Li₂BaGeSTeSe₂ in Cm | DFT-PBEsol | atomic volume: 25.7 Å³/atom
Na₉PTe₃ in Pm3̄m | DFT-PBEsol | atomic volume: 28.4 Å³/atom
Cu₂Sn₂Te₃ in P2₁/c | PET-OMAD-S (machine-learned potential) | atomic volume: 24.0 Å³/atom
BaSbO3 in C2/m, +1.5% uniaxial strain along [001] | PET-OMat-S (machine-learned potential) | atomic volume: 15.8 Å³/atom
MgTi₃Ru₄ in R3̄m, -1% biaxial strain in the (0001) plane | DFT-PBEsol | atomic volume: 14.0 Å³/atom
N₂O in Pnma, at 4 GPa | PET-OMAD-S+D3(BJ) (machine-learned potential) | atomic volume: 11.5 Å³/atom
ordered Cs₂AgP₀.₅As₀.₅ in Amm2, +1.6% biaxial strain in the (100) plane | PET-MAD-S 1.6 (machine-learned potential) | atomic volume: 36.6 Å³/atom
Sc₂PdSb₃ in P4̄m2 | r2SCAN-L | atomic volume: 22.8 Å³/atom
2H beta-GaSe, -1% uniaxial strain along [11-20] | HSE06+D3 | atomic volume: 25.0 Å³/atom [observed: unstrained GaSe (P63/mmc): volume = 24.13 Å³/atom (diffraction)]
CdZn3Se3Te in R3m | Stillinger-Weber (force field) | atomic volume: 25.3 Å³/atom
HfTaV₂C₄ in C2/m, +4.5% uniaxial strain along [100] | DFT (r2SCAN) | atomic volume: 10.6 Å³/atom
Ge₅S₇ in C2/m | DFT-PBEsol | atomic volume: 19.1 Å³/atom
Pt₃CuNiAl₃ in I4mm, -2% biaxial strain in the (100) plane | DFT (r2SCAN) | atomic volume: 13.7 Å³/atom
ZrTa₄ in Fmmm | DFT-PBEsol | atomic volume: 18.4 Å³/atom
Ca₅MgTe₅S in Cm, +1.5% biaxial strain in the (100) plane | DFT (r2SCAN) | atomic volume: 30.7 Å³/atom
In₄Ga₂N₃As₃ in P3m1 | DFT (r2SCAN) | atomic volume: 19.9 Å³/atom